Simulation summary

WC run on CrB-type BNb [Cmcm], +2.25% biaxial strain in the (001) plane finished: volume = 11.7 Å³/atom [experimental value: unstrained BNb (Cmcm): volume 11.39 Å³/atom (diffraction)]
v2-sregTM run on Mo₃PtS₄Te₄ [P2/m] finished: density of states within about 0.4 eV of the Fermi level = 0.424 states/eV per atom
HSE run on HfNW [P4/nmm] finished: elastic constant C33 = 492.0 GPa, elastic constant C44 = 146.5 GPa, Poisson's ratio (Hill average) = 0.263, longitudinal speed of sound in a polycrystal = 5.655 km/s, transverse speed of sound in a polycrystal = 3.206 km/s, elastic Debye temperature = 449.3 K
MVS run on FeCoSn4 [I422] finished: magnetic moment = 0.41 μB/atom
vdW-DF3-opt2 run on cyclohexaselenium (Se), at 3 GPa (remark: doubtful) finished: electron effective mass = 0.17 m_e
MACE-MPA-0 (machine-learned potential) run on LiCdInSe3 [Cm] finished: lowest optical phonon at the zone centre (negative if imaginary) = 42.75 cm⁻¹
RPA@r2SCAN run on cinnabar (HgS) finished: formation energy = -0.29 eV/atom [experimental value: formation enthalpy -58.16 kJ/mol (298 K, red form)]
r²SCAN run on AgCuHgSnTe₄ [I-4], +2.25% biaxial strain in the (001) plane finished: computed band gap = 0.00 eV
SCAN+rVV10 run on ClGaS [Amm2], +1.5% biaxial strain in the (001) plane finished: electron effective mass = 0.31 m_e
r2SCAN+SOC run on TiPdGe [P-62m], +1.6% uniaxial strain along [0001] finished: density of states within about 0.2 eV of the Fermi level = 0.524 states/eV per atom, energy relative to the unstrained cell = 1.624 meV/atom, uniaxial stress, positive in tension = 1.781 GPa
HSE run on AlFeRu₂ [Fm-3m], +0.8% biaxial strain in the (110) plane (remark: not the ground state) finished: computed band gap = 0.00 eV
HSE run on TiBi [P63/mmc], started as P63/mmc finished: computed band gap = 0.00 eV
GGA-PBEsol run on CuGaS₂ [I-42d], on the lattice of CuGaSe2 finished: mean distance to the nearest neighbour = 2.415 Å, mean distance from the S site to its 4 nearest neighbours = 2.416 Å
GGA-PBEsol run on CdMgTe₄Zn₂ [P3m1] finished: volume = 30.8 Å³/atom
GGA-PBEsol run on Cu3P2 [P42/nmc] finished: volume = 14.7 Å³/atom
DFT-LDA run on Mg3Y3CuSi2 [P-62m] finished: formation energy = -0.57 eV/atom
r²SCAN run on Cs2TaOBr5 [I4mm], at 4.5 GPa finished: volume = 28.4 Å³/atom
MACE-MPA-0 (machine-learned potential) run on CSi [P3m1], +1% biaxial strain in the (11-20) plane finished: volume = 10.7 Å³/atom [experimental value: unstrained CSi (24-layer polytype, R3m): volume 10.37 Å³/atom (diffraction)]
HSE run on As₂Mg₂PPb₂Sb [P1] finished: volume = 29.8 Å³/atom
r²SCAN run on Bi3InS6 [Cmc21] finished: electron effective mass = 0.76 m_e
PET-MAD-S 1.6 (machine-learned potential) run on CaLaIr4As4 [P4/mmm], +3% biaxial strain in the (001) plane finished: volume = 19.3 Å³/atom
SG4 run on Br₂MoO [C2/m] finished: density of states within about 0.2 eV of the Fermi level = 0.395 states/eV per atom
GGA-PBEsol run on La₂Ni₃Sb₄Zn [P-4m2], +1% uniaxial strain along [110] finished: energy relative to the unstrained cell = 0.261 meV/atom, uniaxial stress, positive in tension = 0.737 GPa
DD-r2SCANH run on FHLa₂S₂ [P-6m2], on the lattice of La2Se2HF finished: computed band gap = 3.59 eV
MACE-MPA-0 (machine-learned potential) run on Au₂CrPd₆ [C2/m] (remark: not the ground state) finished: shear modulus (Hill average) = 50.39 GPa, Young's modulus (Hill average) = 135.6 GPa, Poisson's ratio (Hill average) = 0.345, longitudinal speed of sound in a polycrystal = 4.111 km/s, transverse speed of sound in a polycrystal = 2.001 km/s, elastic Debye temperature = 266.2 K
TASK run on Pt₂Se₅Te₃Zr₂ [P3m1], +1.2% biaxial strain in the (0001) plane finished: density of states within about 0.4 eV of the Fermi level = 0.250 states/eV per atom
GGA-PBEsol run on Cl₆CsK₄Rb [C2/m] finished: volume = 32.9 Å³/atom
HSE run on AsTe [Fm-3m], -1% uniaxial strain along [001] finished: density of states within about 0.2 eV of the Fermi level = 0.465 states/eV per atom, mean Fermi velocity = 16.40 10⁵ m/s, energy relative to the unstrained cell = 0.665 meV/atom, uniaxial stress, positive in tension = -1.284 GPa
optB86b-vdW run on V3WTi2C6 [P-3m1] finished: computed band gap = 0.00 eV
r²SCAN run on SnTe [I4₁md] finished: density of states within about 0.2 eV of the Fermi level = 0.344 states/eV per atom, mean Fermi velocity = 3.817 10⁵ m/s
RPA@r2SCAN run on CrVO4-type AlO₄P finished: formation energy = -2.83 eV/atom [experimental value: AlO4P (phase not stated): formation enthalpy -1733.8 kJ/mol (single crystal, 298 K)]
vdW-DF2 run on HgPb₃S₆Sn₂ [C2/m] finished: formation energy = -0.56 eV/atom